First-principles data

[HSE] GaAl2P2As (I-4m2), (001) biaxial strain, ε = +4.5%: calculated VBM–CBM gap = 1.74 eV
[N12] B4PBiSb2 (R3m): C33 = 264.6 GPa, C44 = 79.86 GPa, ν_VRH = 0.176, longitudinal sound velocity v_l (polycrystalline) = 5.867 km s⁻¹, transverse elastic wave velocity in the polycrystal = 3.678 km s⁻¹, Debye temperature from elastic constants = 472.0 K
[r²SCAN] LaNi (Cmcm): room-temperature resistivity = 42.6 uOhm cm
[SG4] Sn3PbSi2 (Imm2): calculated VBM–CBM gap = 0.00 eV
[PBEsol+SOC] Mg3TaIr4 (P4/mmm) (remark: doubtful: it includes the strain energy of another functional's geometry): ΔE_f = -0.50 eV atom⁻¹
[OFR2] MgCd2HgSe4 (I-42m): ΔE_f = -0.71 eV atom⁻¹
[PET-OMat-S (machine-learned potential)] YMoN3 (Ama2): incompressibility = 132 GPa
[optPBE-vdW] AgMg2GaO4 (I-42m): ΔE_f = -2.11 eV atom⁻¹
[PET-OMat-S (machine-learned potential)] CoRh4Ti5 (P4/mmm) (remark: doubtful: the cell is unstable against strain in DFT): C11 = 149.0 GPa, C12 = 219.9 GPa, C13 = 156.5 GPa, C33 = 205.2 GPa, C44 = 51.00 GPa
[MACE-MPA-0 (machine-learned potential)] Ca2PF (Pmmn), (001) biaxial strain, ε = +1% (remark: without LO-TO splitting): top zone-centre optical mode = 322 cm⁻¹
[vdW-DF-C09] MgCd3S3Se (Cm): effective mass of electrons = 0.14 mₑ
[HSE] La3SnO (Pm-3m), -0.8% biaxial strain in the (001) plane: calculated VBM–CBM gap = 0.00 eV
[r²SCAN] Ga2Al3As4N (R3m): calculated VBM–CBM gap = 0.00 eV
[PET-MAD-S 1.6 (machine-learned potential)] In2PSb (R3m): ΔE_f = -0.25 eV atom⁻¹
[LDA] TaRh2Ru (P4/mmm), lattice parameters set to TaRh2Ni values: calculated VBM–CBM gap = 0.00 eV
[GGA-PBEsol] PdIn (P63/mmc), on the lattice of AuIn: average DOS within approximately ±0.2 eV of the Fermi level = 0.380 states/eV per atom, Fermi velocity averaged over the Fermi surface = 8.404 10⁵ m/s
[MS-PBEl] AlB3N3Sb (R3m): average DOS within approximately ±0.2 eV of the Fermi level = 0.137 states/eV per atom
[GGA-PBEsol] TaRuFe4 (F-43m) (remark: without LO-TO splitting): top zone-centre optical mode = 398 cm⁻¹
[LDA (VWN)] TiZrSn2As2 (P4mm): calculated VBM–CBM gap = 0.00 eV
[LDA] NiAuPb2 (P-3m1), (10-10) biaxial strain, ε = -3.6%: average DOS within approximately ±0.2 eV of the Fermi level = 0.506 states/eV per atom, Fermi velocity averaged over the Fermi surface = 7.511 10⁵ m/s, ⟨σ_∥⟩ (tension positive) = -4.862 GPa
[PET-MAD-S 1.6 (machine-learned potential)] FeSi (Pm-3m) (remark: without LO-TO splitting): top zone-centre optical mode = 347 cm⁻¹; vs experiment: FeSi (cubic B20, P213): highest zone-centre phonon 454 cm⁻¹ (single crystal, 4 K, far-infrared reflectivity)
[r²SCAN] BaBiO2I (I4mm): ΔE_f = -1.97 eV atom⁻¹
[optPBE-vdW] Ca4SnPbTe6 (C2/m) (remark: doubtful): effective mass of electrons = 0.15 mₑ
[PET-MAD-S 1.6 (machine-learned potential)] Sn5GeSi3C (Cm), at 1 GPa: volume per atom = 24.5 A^3/atom
[MACE-MPA-0 (machine-learned potential)] NaAuPbSe2 (P2/c): incompressibility = 22 GPa
[r2SCAN+D3(BJ)] AgBC4N4 (P-43m): static dielectric constant ε_0 = 3.2
[r²SCAN] Ti2NbPd (Fm-3m) (remark: doubtful: two programs disagree under PBEsol): electron-phonon coupling strength λ = 0.857
[TM] Cs2PuBr6 (P-3m1): highest spin moment of any atom = 4.395 μB
[r²SCAN] MoAsP (C2/m): average DOS within approximately ±0.2 eV of the Fermi level = 0.356 states/eV per atom, isotropic shear modulus μ (Hill approximation) = 99.92 GPa, Hill Young's modulus E_H = 248.3 GPa, ν_VRH = 0.243, longitudinal sound velocity v_l (polycrystalline) = 6.479 km s⁻¹, transverse elastic wave velocity in the polycrystal = 3.776 km s⁻¹
[vdW-DF3-opt2] CsRbH2Br4 (I422): isotropic shear modulus μ (Hill approximation) = 5.35 GPa, Hill Young's modulus E_H = 14.13 GPa, C11 = 21.75 GPa, C12 = 13.03 GPa, C13 = 9.26 GPa
[LDA] HfTi3Zn2 (P-3m1) (remark: doubtful: it includes the strain energy of another functional's geometry): ΔE_f = -0.11 eV atom⁻¹
[r²SCAN] In4AlPAs4 (Imm2), +3% uniaxial strain along [100]: volume per atom = 27.1 A^3/atom